## ZrTe2 [No. 186]
r2SCAN+rVV10 results
ΔEf: -1.0 eV/atom
expt.: ZrTe2 (P-3m1): formation enthalpy = -1.016 eV/atom (powder, 298.15 K, fluorine combustion calorimetry)

## α-Al2O3 [No. 167], La_Al–Cu_i pair
r2SCAN meta-GGA results
remark: the host may rearrange around La_Al–Cu_i(-1)
metastable trap level Et − Ev (0/-1): 5.91 eV

## double perovskite ReCaSr2O6(10-1), top layer O, then O
r2SCAN meta-GGA results
surface relaxation Δz of the outer O atoms (relative to the slab center, outward positive): -0.15 Å

## C7H6Cl2N4 [No. 14], S_Cl defect, site 4e at 0.39 0.1 0.78
r2SCAN+rVV10 with HSE06 band edges results
trap level Et − Ev (+1/0): 0.61 eV
trap depth Ec − Et (+1/0): 3.04 eV
trap level Et − Ev (0/-1): 2.19 eV
trap depth Ec − Et (0/-1): 1.46 eV

## DyNa3Cl6 [No. 14], Hf_Dy defect
r2SCAN+rVV10 with HSE06 band edges results
remark: further charges may be stable
zero-phonon transition energy for hole capture by the q = 0 defect: 4.89 eV
lattice relaxation energy for hole capture by the 0 charge state: 0.87 eV
average vibrational quantum for hole capture by a center of charge 0: 32 meV
lower bound on the Huang–Rhys factor S for hole capture in charge state 0: 27.1
classical NMP hole-capture barrier (initial charge state 0): 4.64 eV
PL peak position for radiative hole capture by the 0 charge state: 4.02 eV

## BaTeS3 [Pnma], S vacancy, site 8d at 0.12 0.51 0.84
r2SCAN+rVV10 with HSE06 band edges results
remark: further charges may be stable
emission bandwidth at 300 K for electron capture by a center of charge +1: 0.36 eV

## BiYCaSrO6(010) [No. 2], top layer O, then O and SrO, from the bulk band edges
r2SCAN meta-GGA results
ionization energy: 6.6 eV

## chalcopyrite ZnGeAs2, C_As defect
HSE06 hybrid DFT results
trap level Et − Ev (0/-1): 0.01 eV
trap depth Ec − Et (0/-1): 1.02 eV

## MnSrLi3N3(0001) [No. 148], top layer 3 Li, then 3 N, from the bulk band edges
r2SCAN meta-GGA results
ionization energy: 2.5 eV

## ordered GeSe0.5S0.5 [No. 26], Se_S defect, in the growth that favours it most
r2SCAN+rVV10 with HSE06 band edges results
E_form at the VBM (q = 0): 0.07 eV

## La4N2Se3 [No. 15], V_La defect, site 8f at 0.16 0.42 0.57
r2SCAN+rVV10 with HSE06 band edges results
unpaired electron number in the q = +3 state: 0.00
unpaired electron number in the q = +2 state: 1
unpaired electron number in the q = +1 state: 0.00
unpaired electron number in the q = -3 state: 0.00

## WSr3O6 [No. 14], F_O defect, site 4e at 0.27 0.74 0.44, in the growth that favours it most
r2SCAN with HSE06 band edges results
remark: further charges may be stable
defect formation energy E^f for a mid-gap Fermi level: -0.61 eV

## KLiZnP2O7 [Pmc21], (110) surface, ending in half a plane of K over 2 O
r2SCAN meta-GGA results
E_surf: 0.5 J m⁻²

## YV0.5Cr0.5O3 [No. 62], random solid solution
r2SCAN+U results
cell volume per atom: 11 Å³ per atom

## AlGaO3 [No. 155], Pm_Ga defect
r2SCAN with HSE06 band edges results
remark: further charges may be stable; 4f levels left out
trap level Et − Ev (+1/0): 1.09 eV
trap depth Ec − Et (+1/0): 4.93 eV

## cubic Sc2O3 [No. 206], Si_Sc–Si_Sc pair
r2SCAN meta-GGA results
metastable trap level Et − Ev (+2/+1): 4.07 eV
metastable trap level Et − Ev (+1/0): 4.18 eV
metastable trap level Et − Ev (0/-1): 4.47 eV
metastable trap level Et − Ev (-1/-2): 4.42 eV

## cubic NiRbF3(100) [No. 221], top layer RbF, then NiF2 and, on the other side, top layer NiF2, then RbF
r2SCAN+U results
mean specific surface energy: 0.56 J m⁻²
filled surface-state position with respect to the VB maximum: 0.16 eV
depth of empty surface states below the conduction band minimum: 0.51 eV
mean surface stress (fxx + fyy)/2 (tension positive): 1.2 N/m

## zinc-blende Si0.5Ge0.5 [No. 216], C_Si–V_Si pair, an ordered alloy
HSE06 hybrid DFT results
remark: C_Si–v_Si(0) can rearrange into a lower defect; C_Si–v_Si can rearrange into a lower defect; C_Si(0) can rearrange into a lower defect
E_bind for neutral defects (positive if bound): 0.19 eV

## TiSr6O8(100) [No. 225], top layer Sr2TiO4, then O, from the bulk band edges
HSE06 hybrid DFT results
ionization energy: 5.1 eV

## HfGeTe4 [No. 36], paired Ge-on-Hf and Hf-on-Ge antisites, charge: 0
r2SCAN+rVV10 results
ΔE for site exchange of a nearby atom pair: 0.76 eV

## GaSbS3 [Pnma], (111) surface, ending in S (out of GaS) over GaS, SbS, Ga (out of GaS) and S, from the bulk band edges
HSE06 hybrid DFT results
CBM depth below vacuum: 4.5 eV

## Ca4GeN4(010) [No. 2], top layer Ca, then Ca and N, from the bulk band edges
HSE06 hybrid DFT results
remark: The ionisation energy lies outside the usual range, so it may be wrong
CBM depth below vacuum: -0.6 eV

## Al5Ru6W(001) [No. 65], top layer a half layer of Al, then 3 Ru
r2SCAN meta-GGA results
mean tensile surface stress (τ11 + τ22)/2: 1.3 N/m

## Bi2CaO4(20-1) [No. 12], top layer BiO, then O, from the bulk band edges
r2SCAN meta-GGA results
ionization energy: 5.4 eV

## orthorhombic antiperovskite Ba3SiO(010), top layer a half layer of Ba, then O, from the bulk band edges
HSE06 hybrid DFT results
CBM depth below vacuum: 1.1 eV

## HgZnSe (11.4% Hg) [No. 216], random solid solution
r2SCAN+rVV10 results
mixing energy per atom (ΔE_mix): 6.1 meV atom⁻¹
ΔH_mix/[x(1 − x)]: 0.121 eV per shared site
ρ_calc: 5.75 g cm⁻³
volume in excess of the Vegard's law prediction: -0.2 %

## ZrKCsS3 [No. 15], K_Zr defect
r2SCAN+rVV10 with HSE06 band edges results
remark: further charges may be stable
trap level Et − Ev (+3/+1): 0.78 eV
trap depth Ec − Et (+3/+1): 2.21 eV
trap level Et − Ev (+1/-1): 1.25 eV
trap depth Ec − Et (+1/-1): 1.75 eV

## Na2Te(331) [No. 225], top layer Na, then Te
r2SCAN+rVV10 results
surface relaxation Δz of the outer Na atoms (relative to the slab center, outward positive): -0.07 Å

## PbLi4O4(111) [No. 63], top layer O, then 3 Li
r2SCAN meta-GGA results
filled surface-state position with respect to the VB maximum: 0.25 eV
mean tensile surface stress (τ11 + τ22)/2: -0.5 N/m

## ferroelectric orthorhombic HfO2, Sr_Hf defect
HSE06 hybrid DFT results
remark: the host may rearrange around Sr_Hf(+2)
total magnetisation (charge state +2): 2 μ_B

## CeLaBr4(10-1) [No. 10], top layer a half layer of Br, then a half layer of Ce, a half layer of Br and LaBr2
r2SCAN+rVV10 results
on-site magnetic moment μ of the outermost Ce atoms: 1.42 μ_B

## α-quartz SiO2, As_Si–V_O pair
r2SCAN meta-GGA results
E_bind for As_Si^× + V_O^× -> (As_Si-V_O)^× (positive if bound): 2.30 eV
E_bind for As_Si′ + V_O^× -> (As_Si-V_O)′ (positive if bound): 1.22 eV